DFT results

Compound  Symmetry  System  Theory  Computed smallest direct gap [eV]  lab value
WAl$_{2}$O$_{6}$  P$\bar{3}$1m  at 2.5 GPa  HSE  4.305  -
Be$_{2}$Cd$_{2}$S$_{3}$Se  R3m  -  r²SCAN  2.107  -
SnTi2S6  C2/m  on the lattice of SnTi2Se6  revTPSS  1.019  -
Zn$_{4}$RbP$_{2}$As  P4/mmm  -  DD-r2SCANH  1.109  -
Hf3N4  C2/m  -  HSE  1.965  Hf3N4 (I-43d): band gap 2.05 eV (soft X-ray absorption and emission spectroscopy)
B2 caesium iodide  -  -  r2SCAN0  5.944  band gap 6.0 eV
BrCl5Cs2Po  I4mm  ε_biax = +2% in the (100) plane  LDA  2.933  -
ZrTl$_{2}$Cl$_{4}$IBr  Cm  +3% isotropic strain within the (001) plane  LDA  2.591  -
Al$_{5}$As$_{4}$Sb  I$\bar{4}$m2  -0.5% uniaxial strain parallel to [001]  DD-RSH-CAM  1.910  -
Al$_{2}$GaInP$_{2}$Sb$_{2}$  P2  -1.2% isotropic strain within the (001) plane  GLLB-SC  0.954  -
Cd$_{2}$Rb$_{2}$SSe$_{2}$  C2/m  -  RS-DDH  2.806  -
In2SSeTe  P2_1/m  cell parameters taken from Sb2SSeTe  GW (G0W0 from r2SCAN)  1.101  -